Simulation summary

When LiCu$_{2}$CrF$_{7}$ (lithium copper chromium fluoride) (space group C2/c, #15) is calculated with PBE+U, the formation energy is -2.36 eV/atom. When tetragonal lead(II) titanate (space group P4mm, #99) is calculated with PET-MAD-S 1.6 (machine-learned potential), the volume is 13.1 Å³/atom. In the lab, PbTiO3 (P4mm) shows a volume of 12.67 Å³/atom (158 K, diffraction). When ScInAl$_{2}$As$_{4}$ (scandium indium aluminum arsenide) (space group P3m1, #156) ((0001) biaxial strain, ε = +1.5%) is calculated with PET-OMAD-S (machine-learned potential), the volume is 25.8 Å³/atom. We ran PET-OMat-S (machine-learned potential) on a sheet of Br1 N1 Zn2 (biaxial strain ε$_{∥}$ = +1%) (remark: without LO-TO splitting) and found that its highest zone-center phonon frequency is 582 cm-1.